First-principles data

LiNbO3-type MgTiO3 (R3c)
functional: SevenNet-0 (machine-learned potential)
remark: without LO-TO splitting
highest phonon wavenumber at q = 0 (without LO–TO splitting): 749 1/cm
experimental value: MgTiO3 (R-3): highest zone-centre phonon = 714 cm⁻¹ (powder, 293 K, Raman spectroscopy)